In experiments on MgZnO2 (alloy, P63mc), the band gap is 4.5 eV (film). According to GW (G₀W₀@r²SCAN), orthorhombic MgZnO2 (Pmc2_1, #26) has a calculated direct gap Eg,dir of 4.356 eV. According to B3PW91, tetragonal Ba3Hf2O7 (I4/mmm, #139) (biaxially strained by -0.75% in the (100) plane) has a calculated direct gap Eg,dir of 5.548 eV. At the LDA level, orthorhombic SnZn4Se5 (Imm2, #44) shows a calculated direct gap Eg,dir of 1.127 eV. According to HSE06, orthorhombic CsRb2MgBr5 (Immm, #71) (biaxially strained by -1.5% in the (100) plane) has a calculated direct gap Eg,dir of 5.017 eV. According to HSE06, BeZn2HgTe4 (P-42m) has a calculated direct gap Eg,dir of 1.662 eV and a directionally averaged hole effective mass (harmonic mean) of 0.226 m₀. According to HSE06, YLuO3 (Pnma) (+3% biaxial strain in the (001) plane) has a calculated direct gap Eg,dir of 5.881 eV. At the TPSSh level, cubic LiZrRhSn (F-43m, #216) (-2.25% (001) biaxial strain, out-of-plane dimension fixed) shows a calculated direct gap Eg,dir of 2.290 eV. In the lab, TiO2 (I41/amd) shows a smallest direct gap of 3.5 eV (anatase). According to HSE06+D3(BJ), anatase TiO2 has a calculated direct gap Eg,dir of 4.067 eV. Experiment gives GaAl3N4 (alloy, P63mc) a band gap of 5.2 eV (film, doped, 295 K, photoluminescence). According to evGW0@r²SCAN, cubic GaAl3N4 (P-43m, #215) (biaxially strained by +1.5% in the (001) plane) has a calculated direct gap Eg,dir of 4.869 eV. According to HSE06, rhombohedral Zn2SSe (R3m, #160) (biaxially strained by +1% in the (0001) plane) has a calculated direct gap Eg,dir of 2.608 eV. At the WC level, trigonal CdHgZn2Se4 (P3m1, #156) (P = 6 GPa) shows a calculated direct gap Eg,dir of 0.176 eV. According to M05-2X, cubic BaSrGe (F-43m, #216) (in the BaSrSi lattice) has a calculated direct gap Eg,dir of 2.231 eV.